compound  space group  system  observed  method  remark  result
Ca4NBiTe  Cmcm  -  -  DFT-PBEsol  doubtful  mean electronic relative permittivity 9.421; long-wavelength refractive index (mean over directions) 3.069
gold arsenide (Au$_3$As)  Pm$\bar{3}$m  -  -  DFT-HSE06  -  density 9.336 g/cm³; mean distance to the nearest neighbour 2.455 Å; lattice constant a 4.911 Å; mean distance from the Au site to its 2 nearest neighbours 2.455 Å
ordered Rb$_{0.75}$K$_{0.25}$I  Cmmm  -1% (001) biaxial strain  -  WC  -  volume 46.8 Å³/atom
CaInAuAl  Cmc21  -  -  optB88-vdW  -  density of states within about 0.2 eV of the Fermi level 0.342 states/eV per atom
Sr-Ca-Pt-Zn compound SrCaPt$_3$Zn  R3m  external pressure of 20 GPa  -  PET-OMAD-S (machine-learned potential)  without LO-TO splitting  highest zone-center phonon 315 cm-1
Cu-Ni compound Cu$_2$Ni  Cmcm  -  -  r2SCAN+SOC  -  density of states within about 0.2 eV of the Fermi level 0.448 states/eV per atom
tetragonal HfO$_3$Sr  I4/mcm  -  -  DFT-r2SCAN  -  lowest optical phonon at the zone centre (negative if imaginary) -75.20 cm⁻¹; mean electronic relative permittivity 4.084; long-wavelength refractive index (mean over directions) 2.021; birefringence (extraordinary less ordinary index) 0.027
La2Mn2O3Te2  I4/mmm  on the lattice of La2Mn2O3Se2  -  LAK  -  largest spin moment on one atom 4.277 μB
calcium tungsten oxide (Ca$_3$WO$_6$)  P2$_1$/c  +2.25% shear deformation between [100] and [010]  unstrained Ca3WO6 (P21/c): highest zone-centre phonon = 811 cm⁻¹ (powder, Raman)  DFT-r2SCAN  without LO-TO splitting  highest zone-center phonon 815 cm-1
Ta-Ru compound Ta$_2$Ru$_3$  Fmmm  -  -  HSEsol+SOC  -  density of states within about 0.4 eV of the Fermi level 0.396 states/eV per atom
ZrNbRuN3  P6322  -  -  MACE-MPA-0 (machine-learned potential)  -  shear modulus (Hill average) 108.9 GPa; Young's modulus (Hill average) 290.1 GPa; elastic constant C11 452.1 GPa; elastic constant C12 212.7 GPa; elastic constant C13 189.5 GPa; elastic constant C33 507.5 GPa
BiCoK$_3$MgO$_6$  C2  -  -  DFT-r2SCAN  -  magnetic moment 0.25 μB/atom
Ba3OSSe3Si  Cm  -  -  DFT (LDA)  doubtful  hole mass (harmonic mean over directions) 0.651 m_e
rhodium platinum silicide (RhPtSi)  F$\bar{4}$3m  -  -  DFT (LDA)  -  bulk modulus 251 GPa
strontium magnesium zinc nitride (SrMgZnN$_2$)  I4mm  -  -  SevenNet-l3i5 (machine-learned potential)  without LO-TO splitting  highest zone-center phonon 690 cm-1
Al4GaInTe6  Cm  -  -  HSE06+D3(BJ)  -  hole mass (harmonic mean over directions) 0.529 m_e; shear modulus (Hill average) 16.02 GPa; Young's modulus (Hill average) 40.31 GPa; highest zone-centre vibration of the computed cell 433.9 cm⁻¹; energy of mixing from GaAl2Te3 and InAl2Te3 in the C2/m structure 3.256 meV/atom; Poisson's ratio (Hill average) 0.258
BaO$_6$P$_2$  P$\bar{3}$1m  -  -  DFT-PBEsol  -  elastic constant C33 228.7 GPa; elastic constant C44 48.28 GPa; Poisson's ratio (Hill average) 0.273; longitudinal speed of sound in a polycrystal 7.323 km/s; transverse speed of sound in a polycrystal 4.094 km/s; elastic Debye temperature 597.2 K
Ar  Pm$\bar{3}$n  -  Ar (solid, Fm-3m): band gap = 14.3 eV (solid, not at room temperature)  DFT (LDA)  -  computed band gap 7.98 eV
ordered Sn$_{0.5}$Ge$_{0.5}$O  P4/nmm  +2% uniaxial deformation along [100]  -  DFT (LDA)  -  energy relative to the unstrained cell 0.490 meV/atom; uniaxial stress, positive in tension 0.581 GPa
ordered Sn$_{0.75}$Ge$_{0.25}$O$_2$  R$\bar{3}$  -  -  rev-vdW-DF2  -  formation energy -1.72 eV/atom
LiAg2NbSeS3  Cm  -  -  PET-OMat-S (machine-learned potential)  -  bulk modulus 18 GPa
WSnS4  P-6m2  -  -  r2SCAN+D3(BJ)  -  lowest optical phonon at the zone centre (negative if imaginary) 25.77 cm⁻¹
TiSiC2  R3m  -  -  DFT-PBEsol  -  long-wavelength refractive index (mean over directions) 3.645
ordered Cd$_{0.6}$Zn$_{0.4}$Se$_{0.4}$S$_{0.4}$Te$_{0.2}$  Imm2  -  -  Stillinger-Weber (force field)  -  volume 25.6 Å³/atom